Compound	Symmetry	System	Theory	Calculated band gap [eV]	experimental value
(11-20) hexagonal ordered Hf0.5Zr0.5N surface	P63/mmc, #194	4.8 Å slab	HSE06	0.00	-
monoclinic Ga2Te5	C2/m, #12	-	DD-RSH-CAM	0.83	Ga2Te5 (I4/m): smallest direct gap 1.36 eV (film, optical absorption corrected for scattering)
(110) tetragonal InBN2 surface	I-42d, #122	9.5 Å slab	HSEsol	1.92	-
(11-20) hexagonal InVSe2 surface	P-6m2, #187	8.2 Å slab	HSE06	0.00	-